Crystal & Space group & Theory & Remark & Formation energy per atom [eV/atom] & lab value \\
\hline
francisite (BiCu$_{3}$O$_{2}$(SeO$_{3}$)$_{2}$Cl) & - & r2SCAN+D3 & - & -0.9 & - \\
B2 nickel monoaluminide & - & DFT-r2SCAN & - & -0.7 & formation enthalpy -118 kJ/mol (ordered) \\
CdCl2-type ferrous chloride & - & MACE-MPA-0 (a learned potential that was trained on PBE), at its own relaxed structure and not DFT's & - & -0.7 & formation enthalpy -342 kJ/mol (298 K) \\
barium azide (Ba(N$_{3}$)$_{2}$) & P2$_{1}$/m & r2SCAN+D3 & - & -0.3 & formation enthalpy -22.3 kJ/mol (298.15 K) \\
LaRhO3 & Pnma & HSEsol & - & -2.4 & - \\
B6P & R-3m & revTPSS & - & -0.3 & formation enthalpy -129.7 kJ/mol, or -0.19204 eV/atom (298 K, from white phosphorus; uncertainty up to 25 kcal/mol; assumed Debye temperature used, vapour equilibrium) \\
defect chalcopyrite ZnGa2Se4 & I-4 & vdW-DF3-opt2 & - & -0.6 & - \\
Fe2CoGa & F-43m & optB88-vdW & - & -0.1 & - \\
Ag$_{2}$Nb(S$_{2}$)(P$_{2}$S$_{6}$) & Pnma & vdW-DF3-opt2 & - & -0.4 & - \\
LuRh$_{2}$ Laves phase & - & DFT-PBE & - & -0.7 & - \\
ytterbium dialuminide (YbAl$_{2}$) & Fd$\bar{3}$m & MS2 & - & -0.5 & - \\
tetragonal zirconium trialuminide & - & LAK & - & -0.5 & formation enthalpy -206 kJ/mol, or -0.535 eV per atom (at 298 K, by solution calorimetry) \\
CsCuS6 & P-1 & r2SCAN+D4 & - & -0.4 & - \\
CaMg$_{2}$ & P6$_{3}$/mmc & BLYP & - & -0.1 & formation enthalpy -42 kJ/mol (C14 Laves) \\
Ni$_{2}$VGa & Fm$\bar{3}$m & DFT-PBE & - & -0.3 & - \\
KTP-type thallium titanyl phosphate & - & RPBE & - & -2.2 & - \\
rhombohedral LiNO3 & R-3c, rhombohedral & r2SCAN+rVV10 & - & -1.1 & formation enthalpy -483.1 kJ/mol, or -1.001 eV/atom (298 K) \\
tantalum trichloride (TaCl$_{3}$) & C2/m & DFT-PBE & - & -1.2 & TaCl3 (phase not stated): formation enthalpy -130.5 kcal/mol (298 K) \\
hexagonal MnPtGa & - & DFT-PBE & - & -0.4 & - \\
Cs$_{2}$Hg$_{3}$S$_{4}$ & Ibam & DFT-r2SCAN & - & -0.7 & - \\
alpha-VIr & - & r2SCAN+D4 & - & -0.6 & - \\
lead germanate (Pb$_{5}$Ge$_{3}$O$_{11}$) & P3 & r2SCAN+rVV10 & - & -1.6 & - \\
DyNiSb & F$\bar{4}$3m & revPBE & - & -0.9 & - \\
K3Cr2P3S12 & P21/c & BLYP & it relaxed far from the starting structure & -0.8 & - \\